Calculated properties

With DFT (r2SCAN), we obtain for SnAg2SSe2 [Cmc2_1] a volume of 26.6 Å³/atom. Calculations on ZrPbPI [R3m] with DFT (r2SCAN) yield a volume of 29.9 Å³/atom. With evGW0@r2SCAN, we obtain for Zr4Se2TeS5 [Cm] a calculated direct gap E_g,dir of 1.106 eV. With DFT (r2SCAN), we obtain for ZnO (zinc oxide) [R3m] (-3% isotropic strain within the (10-10) plane) a volume of 11.6 Å³/atom. As measured, unstrained ZnO (P63mc) has a volume of 11.90 Å³/atom (293 K, diffraction).